DFT results

SevenNet-0 (machine-learned potential) run on Pb4S2SeTe [P4mm] finished: lowest optical phonon at the zone centre (negative if imaginary) = -38.60 cm⁻¹
DFT (PBEsol) run on ScInN2 [I41/amd], +0.75% biaxial strain in the (001) plane finished: energy relative to the unstrained cell = 1.150 meV/atom, mean in-plane stress, positive in tension = 2.240 GPa
sX-LDA run on Cd2In2O5 [R3m] finished: computed band gap = 1.48 eV
r2SCAN+D4 run on Ag finished: volume = 17.1 Å³/atom [measured: volume = 16.87 Å³/atom (diffraction)]
DFT (PBEsol) run on Sr2KO6I [R-3], -1.5% equibiaxial strain in (11-20) finished: lowest optical phonon at the zone centre (negative if imaginary) = 88.37 cm⁻¹, mean electronic relative permittivity = 3.354, long-wavelength refractive index (mean over directions) = 1.831
DFT (r2SCAN) run on Sb2GaP3 [R3] finished: lowest optical phonon at the zone centre (negative if imaginary) = -113.4 cm⁻¹
DFT (r2SCAN) run on Ni3Ir3Fe3VNb2 [P-1] (remark: doubtful) finished: formation energy = -0.32 eV/atom
DFT (r2SCAN) run on HgCdBeSe3 [P3m1], in the BeCdHgS3 lattice finished: computed band gap = 0.98 eV